First-principles data

## Mg₄Ag₃Ga intermetallic in P4/mmm
optB86b-vdW results
remark: doubtful
electronic DOS in a window of about ±0.4 eV centered on the Fermi energy: 0.291 states/eV per atom

## palladium indium bismuth telluride (Pd₇InBi₂Te₂) in I4/mmm
r2SCAN+SOC results
electronic DOS in a window of about ±0.4 eV centered on the Fermi energy: 0.407 states/eV per atom

## MoW₃Ge₂Si₆ in Pm, neutral Si vacancy defect (next to 4 Ge, 1 Mo, 1 Si and 4 W), 24-atom supercell, referenced to the pure elements
PBEsol results
formation energy E_f: 2.48 eV

## titanium vanadium carbide (TiVC) in I-4m2, (1 0 0) slab, slab thickness = 8.2 Å
r2SCAN results
surface formation energy: 2.13 J/m2

## CaNi₃Cu₂ intermetallic in P6/mmm
LDA results
electronic DOS in a window of about ±0.4 eV centered on the Fermi energy: 0.984 states/eV per atom

## cobalt aluminum germanide (Co₂AlGe) in Fm-3m, neutral Al on the Co site, 32-atom supercell
BEEF-vdW results
remark: doubtful
net spin magnetisation per cell: 9.139 Bohr magnetons

## magnesium mercury sulfide (MgHg₂S₃) in Cmc2₁
TPSS results
enthalpy of formation: -0.56 eV/atom

## Fe₅PtPdNi₃ intermetallic in P4mm, (1 1 0) slab, slab thickness = 7.3 Å
r2SCAN results
remark: doubtful: it includes the strain energy of another functional's geometry
surface formation energy: 2.21 J/m2

## yttrium silicide (Y₃Si₄) in Cmcm
LDA results
electronic DOS in a window of about ±0.4 eV centered on the Fermi energy: 0.388 states/eV per atom

## CaVGe3 in P63/mmc
PBEsol results
enthalpy of formation: -0.43 eV/atom

## CaB₂C₂ in I4/mcm
r2SCAN results
atomic volume: 10.6 Å³ per atom

## magnesium indium nitride (Mg₂InN) in P6₃/mmc, (11-20) slab, slab thickness = 6.4 Å
HSE06 results
remark: doubtful: the cells may differ in a second way, such as a distortion that only some of them made, so their differences needn't come from the stated change
electronic DOS in a window of about ±0.2 eV centered on the Fermi energy: 0.200 states/eV per atom

## iron tantalum sulfide (FeTa₂S₆) in C2/m
HSE06 results
net magnetic moment μ: 0.22 μB per atom

## Pd₅Ni intermetallic in P4/mmm, (1 1 0) slab, slab thickness = 7.7 Å
BEEF-vdW results
net magnetic moment μ: 0.39 μB per atom

## zinc gallium tin nitride (Zn₃Ga₂Sn₃N₈) in P-4
WC results
remark: doubtful: it includes the strain energy of another functional's geometry
enthalpy of formation: -0.15 eV/atom

## HgTeSe₂ in C2/m, neutral Te on the Hg site, 36-atom supercell, referenced to the pure elements
MS0 results
remark: doubtful: it includes the strain energy of another functional's geometry
formation energy E_f: 1.16 eV

## CaCoSi in P4/nmm, (100) surface, 13.5 Å film
r2SCAN+rVV10 results
electronic DOS in a window of about ±0.2 eV centered on the Fermi energy: 0.735 states/eV per atom

## Mo₂W₂S₇Te in Pm, Bi-on-Mo substitution (next to 5 S and 1 Te), 1/4 substitution
rVV10 results
energy of substitution: 5.54 eV

## hafnium trisulfide in P2₁/m
HSE06+D3(BJ) results
calculated maximum gap around the Fermi energy: 1.963 eV
calculated energy separation between the highest filled and lowest empty states: 1.963 eV
observed: band gap = 2.45 eV (monoclinic P2_1/m, single crystal, UV-VIS absorption)

## TiTaPt₂Al₄ intermetallic in Pmm2, neutral Ti vacancy defect, 32-atom supercell, referenced to the pure elements
PBEsol results
formation energy E_f: 1.39 eV

## Ta₃Fe intermetallic in Pm-3n
LDA results
electronic DOS in a window of about ±0.4 eV centered on the Fermi energy: 0.768 states/eV per atom

## PtPdCu₂ intermetallic in Fm-3m, (1 1 0) slab, slab thickness = 8.4 Å
LDA results
calculated band-gap energy: 0.00 eV

## Zr2AlN in P63/mmc
PET-OMat-S (machine-learned potential) results
atomic volume: 16.6 Å³ per atom

## barium nickel oxide (Ba₄NiO₆) in R-3c, neutral Ba vacancy defect (6-fold site), 44-atom supercell
r2SCAN results
net spin magnetisation per cell: 1.931 Bohr magnetons
maximum atom-resolved spin moment: 0.205 Bohr magnetons